Calculated properties

At the r2SCAN meta-GGA level, AlB2-type MgB2 [P6/mmm] shows an E_form of -0.2 eV/atom. In the lab, it shows a formation enthalpy of -51.5 kJ/mol (calorimetry). At the vdW-DF3-opt2 level, jalpaite Ag3CuS2 shows an a-axis lattice constant of 8.277 Å and a c-axis lattice parameter of 12.419 Å. In the lab, it shows a = 8.648, c = 11.788 Å (tetragonal jalpaite, powder, 300 K, diffraction). According to HSE06+D3, Reuss's bound, as under hydrostatic pressure, CoCO3 [R-3c] (remark: D3 may have made this false) has an incompressibility of 130 GPa. Experimentally, CoCO3 (R-3c) has a bulk modulus of 125 GPa (calcite structure, powder, 300 K, high-pressure energy-dispersive XRD). According to SCAN, rock-salt TiC [Fm-3m] has an a-axis lattice constant of 4.320 Å. Measurements on it find a = 4.327 Å (fcc, X-ray diffraction). At the HSEsol level, hexagonal ZnS (remark: of the electrons alone, at long wavelengths) shows a refractive index of 2.28 and an optical birefringence of 0.0206. Measurements on ZnS (sphalerite, F-43m) find a refractive index of 2.37 (at 589 nm). Measurements on ZnS (wurtzite, P63mc) find a size of the birefringence of 0.02. At the BLYP level, trigonal LiNbO3 shows a static εr of 38. In experiments on it, the static permittivity is 28 (single crystal, along polar axis). According to rVV10, Cs2CuNbSe4 [Fddd] has an a-axis lattice constant of 5.845 Å, a cell parameter along the b axis of 14.517 Å and a c-axis lattice parameter of 25.262 Å. As measured, it has a = 5.804, b = 14.486, c = 25.418 Å (293 K, diffraction, on the paper's own axes). According to HISS, Li4GeS4 [Pnma] (on the r2SCAN structure) has a calculated VBM–CBM gap of 4.1 eV. When it is measured, the band gap is 4.13 eV (orthorhombic). According to PBE0, CsCl-type LuPd has an a-axis lattice constant of 3.442 Å. When it is measured, a = 3.422 Å (diffraction). At the optB86b-vdW level, CeIn3 [Pm-3m] (remark: in its own antiferromagnetic order) shows a net magnetic moment μ of 0.0 μB/atom. According to PBEsol-1/2, Na2CdGe2S6 [Cc] (on the r2SCAN structure) has a calculated minimum direct band gap of 3.14 eV. At the vdW-DF-cx level, sphalerite-type CdTe shows a TO phonon frequency at Γ of 140 1/cm. In the lab, it shows a zone-centre TO phonon of 145 cm⁻¹ (zincblende, 1.2 K, infrared reflection or Raman). At the r2SCAN+U level, Pb2MnO4 [P-421c] shows a spin magnetic moment μS on the manganese atom of 2.61 μB. According to r2SCAN+D3, LaIr3 [R-3m] has a net magnetic moment μ of 0.0 μB/atom. At the LAK level, CsLaP4O12 [P21] (on the r2SCAN structure) shows a calculated VBM–CBM gap of 5.8 eV. According to r2SCAN+rVV10, La3CuGeSe7 [P63] has an E_form of -1.6 eV/atom. At the DFT (PBEsol) level, orthorhombic LaGaO3 [Pnma] shows a high-frequency dielectric constant of 5.08. At the rev-vdW-DF2 level, CsHoZnTe3 [Cmcm] shows an a-axis lattice constant of 4.372 Å, a cell parameter along the b axis of 16.721 Å and a c-axis lattice parameter of 11.564 Å. When it is measured, a = 4.376, b = 16.721, c = 11.582 Å (153 K, X-ray diffraction, on the paper's own axes). According to revPBE+D3, BaLa2ZnO5 [I4/mcm] has an a-axis lattice constant of 6.884 Å and a c-axis lattice parameter of 11.611 Å. When it is measured, a = 6.91, c = 11.598 Å (diffraction). At the r2SCAN+D4 level, monoclinic NaSbS2 shows a cell volume per atom of 24 Å^3/atom. When NaSbS2 (P-1) is measured, the volume is 23.95 Å³/atom (diffraction). At the MS2 level, Er [P63/mmc] (remark: 4f moments left out) shows a spin magnetic moment μS on the erbium atom of 0.00 μB. Experimentally, Er (P63/mmc) has an ordered moment of 9 μB (hcp, for Er, neutron diffraction). At the PET-OMATPES (a learned potential that was trained on r2SCAN), at its own relaxed structure and not DFT's level, Sc2Co [I4/mcm] shows a cell volume per atom of 18 Å^3/atom. Experiment gives it a volume of 19.04 Å³/atom (diffraction). At the DFT (PBEsol) level, Sn4As3 [R-3m] shows a cell volume per atom of 25 Å^3/atom. Measurements on Sn4As3 (R-3m) find a volume of 24.76 Å³/atom (diffraction). At the r2SCAN0 level, MgO [Fm-3m] shows a cell volume per atom of 9 Å^3/atom. In experiments on it, the volume is 9.44 Å³/atom (diffraction).